First-principles data

LuSiO (R-3m) (+3.38% shear strain between [11-20] and [1-100]) was studied in PBEsol, where its electron effective mass m* equals 0.27 m_e. C6H7FO3 (P1) (1 GPa) was studied in HSE06+D3, where its computed direct band gap equals 6.873 eV. Within r2SCAN, BiPtBaO6 (P-31m) (remark: doubtful) is found to have an energy relative to the P312 ordering of 12.67 meV/atom. SnCd2SiAs2Sb2 (P1) was studied in SCAN (remark: doubtful: it includes the strain energy of another functional's geometry), where its E_form equals -0.05 eV/atom. HfTiNi2Si2 (Amm2) was studied in LDA, where its DOS within ~0.2 eV of EF equals 0.583 states/eV per atom. Within HSE06, InAl (Pmma) is found to have a computed band gap Eg of 0.00 eV. Mg4PbP2Bi2 (P4/mmm) was studied in PET-OMat-S (machine-learned potential) (remark: without LO-TO splitting), where its highest phonon wavenumber at q = 0 (without LO–TO splitting) equals 342 1/cm. In experiments on InS (Pnnm) at ambient pressure, the volume is 23.29 Å³/atom (diffraction). Within r2SCAN, InS (Fm-3m) (1.5 GPa) is found to have an average volume per atom of 21.9 Å³/atom. Cu2NbTi3 (P4/mmm) (ε_biax = +2.4% in the (100) plane, all other strains zero) was studied in vdW-DF-C09, where its DOS within ~0.2 eV of EF equals 1.529 states/eV per atom. Within HSE06+D3(BJ), C6H18N8O6S2 (P-1) is found to have a computed direct band gap of 4.292 eV. Zn3Hg3SSe5 (P3m1) (+2.4% (0001) biaxial strain) was studied in GAM, where its average volume per atom equals 29.0 Å³/atom. infinite-layer SrCuO2 (P4/mmm) (at 4 GPa) was studied in HSE12s+SOC, where its average volume per atom equals 12.6 Å³/atom.